Computed values

formula & space group & case & experiment & method & remark & result \\
\hline
Ba3SrPd4Te4 & C2 & - & - & PBEsol & - & volume per atom 27.9 Å^3/atom \\
Pu2Rh2In & #127 & - & - & PBEsol & - & DOS within ~0.2 eV of EF 2.713 states/eV per atom; spin polarization ratio near the Fermi energy 82.66 %; largest local spin magnetic moment μ_spin 4.570 μB \\
zinc-blende InP & F-43m & (110) surface, 14.5 Å film & ionisation energy = 5.85 eV ((110) face, photoemission) & mBEEF & - & ionisation energy 5.62 eV \\
Nb2WCrC2 & P4mm & (110) surface, 11.1 Å film & - & LDA & - & DOS within ~0.2 eV of EF 0.660 states/eV per atom \\
Pt4Cu5Ge & #2 & neutral point defect v_Pt (next to 8 Cu, 1 Ge and 3 Pt), 30-atom cell, μi = μi(pure element) & - & optB88-vdW & doubtful: it includes the strain energy of another functional's geometry & energy of formation 0.99 eV \\
Mg3SnSTe2Se & Cm & - & - & OFR2 & doubtful: it includes the strain energy of another functional's geometry & E_mix (ref. Mg3SnSSe3 and Mg3SnSTe3, both Cm) 17.53 meV per atom \\
Hf4Zn2In5 & #10 & - & - & rVV10 & doubtful: it includes the strain energy of another functional's geometry & ΔHf -0.11 eV atom⁻¹ \\
calcium titanate-type MgAl2O4 & - & point defect H_O (next to 4 Al), substitution level 1/40 & - & r2SCAN & - & substitution energy E_sub 7.95 eV \\